Experiment gives C28H12F4N4O2S2 (P-1) a volume of 11.58 Å³/atom (298 K, diffraction).
Q: What does r2SCAN+D3(BJ)-ATM give for C28H12F4N4O2S2 (P-1, #2)?
A: The atomic volume is 11.1 Å³/atom.